First-principles data

PET-OMat-S (machine-learned potential) run on ordered CuAlS1.5Se0.5 (C2, No. 5) finished: formation energy = -0.77 eV/atom
DFT-r2SCAN run on lutetium barium copper oxide LuBa2Cu3O6 (P4/mmm, No. 123), -1.6% biaxial strain in the (001) plane (remark: doubtful) finished: E(ε) − E(0) = 7.344 meV atom⁻¹
DFT-PBEsol run on C1 Na6 Te1 (Pmmm, No. 47) finished: mass density = 1.832 g/cm3, average nearest-neighbor distance = 2.639 Å, lattice constant a = 5.009 Å, unit cell dimension b = 5.594 Å, unit-cell edge length c = 8.977 Å, ⟨dNN⟩ (Te site, 8-fold coordination) = 3.085 Å
SevenNet-l3i5 (machine-learned potential) run on Pb2HfSnO6 (I4/m), +1.6% biaxial strain in the (100) plane finished: E(ε) − E(0) = 5.845 meV atom⁻¹, mean biaxial stress (tension positive) = 4.072 GPa
DFT-PBE run on BiAlPAs (P3m1), on the lattice of InAlPAs finished: average nearest-neighbor distance = 2.477 Å, ⟨dNN⟩ (Bi site, 4-fold coordination) = 2.758 Å
revPBE run on L12 Pt3Sn (Pm-3m, No. 221) finished: density of states within about 0.2 eV of the Fermi energy = 0.295 states/eV per atom, avg. Fermi velocity vF = 2.955 10⁵ m/s
PET-MAD-S 1.6 (machine-learned potential) run on T1-phase NaNbO3, -3% biaxial strain in the (001) plane finished: E(ε) − E(0) = 20.26 meV atom⁻¹, mean biaxial stress (tension positive) = -9.628 GPa
PET-OMat-S (machine-learned potential) run on hafnium zirconium niobium nitride Hf2Zr2NbN5 (Cm, No. 8) finished: B0 = 253 GPa
DFT-PBEsol run on GdPt4In (F-43m), -0.75% biaxial strain in the (001) plane finished: mass density = 16.30 g/cm3, average nearest-neighbor distance = 2.798 Å, minimum first-shell coordination distance d_min of Gd = 3.115 Å, longest Gd bond length in the first coordination shell = 3.265 Å, strain perpendicular to the (001) plane = 0.927 %
rigid-ion Morse (force field) run on melilite-type Sr2MgGe2O7, +1% uniaxial strain along [001] finished: mean atomic volume = 15.8 Å³/atom
DFT-PBE run on intermetallic FeCoNi (I4mm, No. 107) finished: mean atomic volume = 11.2 Å³/atom
DFT-PBE run on Cr3Ge (Pm-3n) (remark: doubtful: it includes the strain energy of another functional's geometry) finished: formation energy = -0.10 eV/atom
DFT-PBEsol run on ordered Ni2Hf0.5Zr0.5Si2 (Cmmm, No. 65), +1% uniaxial strain along [010] finished: longest Zr bond length in the first coordination shell = 3.056 Å, mean transverse normal strain = -0.379 %
optB88-vdW run on ZnTe (F-43m) finished: calculated lowest direct bandgap = 0.908 eV; vs lab value: band gap = 2.26 eV
DFT-PBE run on C2 Si1 Ti1 (P63mc, No. 186), +3% biaxial strain in the (0001) plane finished: mean atomic volume = 12.2 Å³/atom
DFT-r2SCAN run on AuCl (P63mc) finished: mean atomic volume = 22.8 Å³/atom
DFT-PBEsol run on FeB-type TiSi (Pnma), -1.6% uniaxial strain along [010] finished: calculated bandgap energy = 0.00 eV; vs lab value: unstrained TiSi (Pnma): band gap = 0 eV (metallic, no gap)
DFT-r2SCAN run on Cd1 Na2 O4 Si1 (C2221, No. 20) finished: mean atomic volume = 14.1 Å³/atom
DFT-PBEsol run on tin molybdenum oxide SnMoO5 (Amm2, No. 38), at 5 GPa (remark: doubtful) finished: density of states within about 0.2 eV of the Fermi energy = 0.129 states/eV per atom
r²SCAN+rVV10 run on lithium strontium tantalum oxide Li2SrTa2O7 (I4/mmm, No. 139) finished: mean atomic volume = 11.7 Å³/atom; vs lab value: volume = 11.83 Å³/atom (diffraction)
DFT-PBE run on ordered Sn0.125Si0.875 (R3m, No. 160), -1% biaxial strain in the (0001) plane finished: calculated bandgap energy = 0.00 eV
MACE-MPA-0 (machine-learned potential) run on 14H-SiC (P3m1) finished: mean atomic volume = 10.6 Å³/atom; vs lab value: volume = 10.35 Å³/atom (diffraction)
DFT-PBE run on ordered Zr0.25Ti0.75N (R-3m, No. 166), +0.8% biaxial strain in the (0001) plane finished: density of states within about 0.2 eV of the Fermi energy = 0.398 states/eV per atom
DFT-PBE run on hafnium carbide HfC (P63mc, No. 186), -1.5% biaxial strain in the (0001) plane (remark: doubtful) finished: average high-frequency dielectric constant = 13.80